crystal, symmetry, case, functional, remark, average volume per atom [A^3/atom], experiment
ZrGeTe, P4/nmm, uniaxial [001] strain of -1.2%, PBE+D3(BJ), -, 20.8, unstrained ZrGeTe (P4/nmm): volume 21.42 Å³/atom (diffraction)
AuCuSn₂, C2/m, uniaxial [001] strain of -3%, SCAN, -, 19.9, -
9R metallic lithium, R-3m, -, PBEsol, -, 20.3, "volume 21.06 Å³/atom (20 K, diffraction)"
PbSi₃CGe₃, Pmm2, +2% (100) biaxial strain, PBEsol, -, 20.0, -
wurtzite indium(III) arsenide, P6₃mc, -, LDA, -, 27.3, InAs (F-43m): volume 27.79 Å³/atom (diffraction)
NaAlSi₂O₆ jadeite, -, -, PET-OMat-S+D3(BJ) (machine-learned potential), -, 10.2, "volume 10.03 Å³/atom (157 K, diffraction)"
MnPdNi₆, P4/mmm, -, MACE-MPA-0 (machine-learned potential), -, 11.8, -
SnGeSi₂O₈, Imm2, +1% (001) biaxial strain, rigid-ion Morse (force field), -, 9.7, -
NbWTaSi6, Fmm2, -, MACE-MPA-0 (machine-learned potential), -, 14.1, -
LiVO2, P4/mmm, -, LAK, not the ground state; doubtful, 8.8, -
Pb₂Hg₃SeTe₄, Imm2, -, r²SCAN, -, 36.9, -
molybdenum digermanide, Pnma, uniaxial [100] strain of +1.2%, PBEsol, -, 15.6, unstrained MoGe2 (Pnma): volume 15.65 Å³/atom (diffraction)
B2Te5, I4/m, -, LDA, -, 25.3, -
BeCl2, P-3m1, -, PET-OMAD-S+D3(BJ) (machine-learned potential), -, 16.6, BeCl2 (Ibam): volume 22.58 Å³/atom (diffraction)
AgCu₁₁Al₄, P-4m2, -, PBE, -, 13.0, -
Ga6Al2NAs7, P3m1, -, GFN1-xTB (tight binding), -, 22.0, -